We ran DFT (PBEsol) on B2 ZrRu (Pm-3m) (at 5 GPa) (remark: without LO-TO splitting) and found that its ω$_{max}$(Γ) is 202 1/cm.
When yttrium oxide (Y$_2$O$_3$) (P2$_1$/m) ((010) biaxial strain, ε = +0.75%) is calculated with r2SCAN meta-GGA, the directional harmonic mean hole mass ⟨1/m$_h$*⟩⁻¹ is 1.260 m_e, the strain energy per atom is 1.465 meV atom⁻¹ and the mean in-plane normal stress in the tension-positive convention is 2.550 GPa.
We ran revTPSS on NbTiHf$_2$N$_4$ (Pmmm) (remark: doubtful: it includes the strain energy of another functional's geometry) and found that its formation enthalpy is -1.7 eV atom⁻¹.
When tellurium (Te) (C2/m) is calculated with DFT-LDA, the cell volume per atom is 31 Å^3/atom. In the lab, Te (P3221) shows a volume of 33.77 Å³/atom (diffraction).
When 1T-platinum ditelluride ((10$\bar{1}$0) biaxial strain, ε = +1%) is calculated with PBE+D3(BJ), the c is 5.152 angstrom, the ρ is 10.19 g/cm3, the avg. NN distance r$_{NN}$ is 2.702 angstrom, the smallest first-neighbour distance of tellurium is 2.702 angstrom, the largest Te–ligand distance in the first coordination shell is 2.713 angstrom and the out-of-plane strain normal to (10$\bar{1}$0) is -0.709 %. As measured, unstrained PtTe2 (CdI2 type (C6), P-3m1) has a = 4.02, c = 5.21 Å. As measured, unstrained PtTe2 (moncheite, P-3m1) has a density of 10.16 g/cm³.
We ran PBE0 on PZT 50/50 (Pb$_2$ZrTiO$_6$) (Pmm2) and found that its theoretical band-gap energy is 4.1 eV.
We ran r2SCAN+SOC on LiTl$_2$SbI$_6$ (Fm$\bar{3}$m) (remark: doubtful: it includes the strain energy of another functional's geometry) and found that its formation enthalpy is -0.7 eV atom⁻¹.
We ran DFT-LDA on Pd$_3$Co$_5$Fe$_2$ (P3m1) and found that its theoretical band-gap energy is 0.0 eV.
When InBN2 (R3m) is calculated with PET-OMat-S (machine-learned potential), the cell volume per atom is 11 Å^3/atom.
We ran vdW-DF on CuAu-ordered AlGaN$_2$ ((001) biaxial strain, ε = +2%) (remark: without LO-TO splitting) and found that its ω$_{max}$(Γ) is 637 1/cm.
When a sheet of GeSe2 is calculated with HSE06 hybrid DFT, the theoretical minimum direct energy gap is 1.801 eV.
We ran DFT (PBE) on CuAg$_2$Sn (Fm$\bar{3}$m) (under an applied pressure of 12 GPa) and found that its lattice parameter a is 6.383 angstrom, its ρ is 10.16 g/cm3, its avg. NN distance r$_{NN}$ is 2.764 angstrom and its average distance from the Cu site to its 8 nearest neighbors is 2.764 angstrom.
When NiPtCoFe (Pmmm) is calculated with DFT (PBEsol), the density of states within about 0.2 eV of the Fermi energy is 0.748 states/eV per atom, the mean magnitude of the group velocity on the Fermi surface is 3.301 10⁵ m/s, the DOS spin polarization near E$_F$ is -50.03 % and the highest spin magnetic moment among all atomic sites is 2.875 μB.
When MnP-type WP (Pnma) is calculated with PET-MAD-S 1.6 (machine-learned potential), the cell volume per atom is 15 Å^3/atom. In the lab, it shows a volume of 14.39 Å³/atom (diffraction).
We ran r2SCAN meta-GGA on MgHgSe$_2$ (P3m1) (ordered, space group P3m1, 25% unlike pairs) and found that its ρ is 5.691 g/cm3, its avg. NN distance r$_{NN}$ is 2.612 angstrom, its lattice parameter a is 4.299 angstrom and its c is 27.92 angstrom.
We ran PET-OMat-S (machine-learned potential) on CrTaN$_2$ (P$\bar{6}$) and found that its K$_0$ is 275 GPa.